Formula	Space group	System	experiment	Functional	Remark	Result
TaBiBa2O6	No. 123	-	-	PBE	-	formation energy from the elements -2.35 eV per atom
SnGeSi4N8	Pm	+1.2% uniaxial strain along [100]	-	HSE06@PBE	-	computed minimum direct band gap 4.088 eV
PdCoSi4	No. 166	-1% uniaxial strain along [0001]	-	PET-MAD-S 1.6 (machine-learned potential)	-	mean atomic volume 14.1 A^3/atom
PtSnS2Se2	No. 156	+3.38% shear strain between [11-20] and [0001]	-	LDA	-	ΔE vs. the undeformed cell 1.240 meV atom⁻¹; shearing stress (τ) 0.574 GPa
GaAlF6	No. 148	+2.25% biaxial strain in the (0001) plane, other dimensions held	-	revTPSS	-	computed band-gap energy 5.81 eV
MoZrSTe3	No. 156	-	-	rev-vdW-DF2	-	calculated density 6.474 g cm⁻³; mean nearest-neighbour distance 2.709 Å; a-axis lattice constant 3.630 Å; length of lattice vector c 13.53 Å; average Zr-site bond length (3 nearest neighbors) 2.541 Å
HgMgS2	P63mc	-	-	PBEsol	doubtful	mean electronic dielectric constant ε∞ 6.884; long-wavelength refractive index n∞ averaged over polarisation directions 2.624
In3GaNSb3	Amm2	-	-	PET-MAD-S 1.6 (machine-learned potential)	-	mean atomic volume 27.8 A^3/atom
PdPt3Si2	No. 38	-	-	PBEsol	-	longest center-to-vertex distance in the Pd coordination polyhedron 2.860 Å
Sb2Se3	-	sheet	-	PBE+D3(BJ)	-	computed band-gap energy 0.59 eV
NiCoFeMn	No. 25	-	NiCoFeMn (fcc, Fm-3m): saturation moment per atom = 0.19 μB (as-cast, not at 0 K)	PBEsol	-	net spin moment 0.91 μ_B/atom
Pb2STe	No. 129	at 3 GPa	-	r2SCAN	-	mean atomic volume 29.3 A^3/atom
WMoSe4	-	sheet	-	PBE	-	electron affinity (EA) 3.66 eV
SiSn	No. 166	+1% biaxial strain in the (11-20) plane	-	PBEsol	-	mean atomic volume 27.3 A^3/atom
P2Se3	P21/c	-	-	PBE+D3(BJ)	-	computed band-gap energy 0.84 eV
anatase HfO2	No. 141	-	HfO2 (P21/c): shear modulus = 109.2 GPa (powder, sonic resonance at room temperature); HfO2 (phase not stated): Young's modulus = 220 GPa	vdW-DF-C09	-	Voigt–Reuss–Hill shear modulus 46.23 GPa; Young's modulus (Voigt–Reuss–Hill average) 128.3 GPa; C11 370.5 GPa; C12 102.2 GPa; C13 144.1 GPa